NaGaGeSe4 in I-4 by PBEsol => static dielectric constant 9
Li<sub>2</sub>SnGeBr<sub>6</sub> in R3 by WC (remark: doubtful: it includes the strain energy of another functional's geometry) => formation energy -1.1 eV per atom
InAlPAs in R3m, at p = 1 GPa by GLLB-SC => theoretical band gap 2.3 eV
ZrPd<sub>2</sub> in I4/mmm by r2SCAN+D3(BJ)-ATM => volume 17 Å³ per atom
Zr4CN3 in Pm, on the lattice of Nb4CN3 by r2SCAN => mean distance to the nearest neighbour 2.058 Å, mean distance from the Zr site to its first shell of neighbours 2.170 Å
Bi<sub>3</sub>O<sub>4</sub>Br in P4/mmm by evGW0@r2SCAN => theoretical smallest direct gap 2.475 eV, median energy of the optical transitions 6.859 eV
LaZn<sub>2</sub>Al<sub>2</sub> in I4/mmm by PBEsol => volume 19 Å³ per atom [experiment: volume 20.29 Å³/atom (diffraction)]
In2CoNiSb2 in R3m, +0.5% biaxial strain in the (10-10) plane by PBEsol => density of states within about 0.2 eV of the Fermi level 0.364 states/eV per atom, energy relative to the unstrained cell 0.479 meV/atom, mean in-plane stress, positive in tension 0.770 GPa
Pb<sub>5</sub>GeTe<sub>6</sub> in C2/m by SCAN+rVV10 => formation energy -0.3 eV per atom
SrCaAuGa in R3m, on the lattice of SrCaRhGa by optB86b-vdW => theoretical band gap 0.0 eV
Ba<sub>2</sub>NiAgAs<sub>2</sub> in P-6m2 by PBEsol+DMFT => largest lasting moment of a d shell in the paramagnet 0.518 μB, largest instantaneous moment of a d shell 0.998 μB, mass enhancement of the quasiparticles 2.579
Rh<sub>2</sub>CoAl<sub>3</sub> in P4/mmm by r2SCAN+rVV10 => volume 13 Å³ per atom
Ti<sub>4</sub>MoWC<sub>4</sub> in Pm, biaxially strained by +0.75% in the (001) plane by r2SCAN => lattice constant a 5.300 Å, lattice constant b 3.061 Å, lattice constant c 7.447 Å, density 7.348 g/cm³, mean distance to the nearest neighbour 2.115 Å, shortest distance from Ti to its first shell of neighbours 2.097 Å
GaAl<sub>2</sub>P<sub>3</sub> in P3m1, at p = 2 GPa by LDA => volume 20 Å³ per atom
BeZnSe2 in I-42d by r2SCAN => theoretical band gap 3.2 eV
ZrSe<sub>3</sub> in P2<sub>1</sub>/m, biaxially strained by -1.5% in the (001) plane by LDA => density of states within about 0.2 eV of the Fermi level 0.087 states/eV per atom
rock salt TiN in Fm-3m, biaxially strained by -2.4% in the (111) plane by r2SCAN => lattice constant a 4.188 Å, density 5.601 g/cm³, mean distance to the nearest neighbour 2.094 Å, shortest distance from Ti to its first shell of neighbours 2.094 Å, longest distance from Ti to its first shell of neighbours 2.094 Å, strain normal to the (111) plane 1.584 % [experiment: unstrained TiN (Fm-3m): a = 4.22 Å; unstrained TiN (face-centred cubic, Fm-3m): density 5.43 g/cm³]
LiTa<sub>2</sub>NbO<sub>8</sub> in Cm by PBEsol => formation energy -2.7 eV per atom
Cu2GeTe3 in Imm2 by PET-OMat-S (machine-learned potential) => volume 28 Å³ per atom
B<sub>4</sub>Al<sub>3</sub>Sb<sub>4</sub>As<sub>3</sub> in R3m by PBEsol => density of states within about 0.4 eV of the Fermi level 0.126 states/eV per atom
Ta<sub>3</sub>MoC<sub>4</sub> in Pmmm by SOGGA => formation energy -0.5 eV per atom
W<sub>4</sub>Ni<sub>3</sub> in P6/mmm by SCAN (remark: doubtful: it includes the strain energy of another functional's geometry) => formation energy 0.1 eV per atom
Mg3AuAg2 in P4/mmm by PET-MAD-S 1.6 (machine-learned potential) => lowest optical phonon at the zone centre (negative if imaginary) 66.80 cm⁻¹
TaAl3 in P4/mmm by PBEsol => density of states within about 0.2 eV of the Fermi level 0.397 states/eV per atom, mean Fermi velocity 6.100 10⁵ m/s, shear modulus (Hill average) 44.37 GPa, Young's modulus (Hill average) 117.9 GPa, elastic constant C11 262.2 GPa, elastic constant C12 59.72 GPa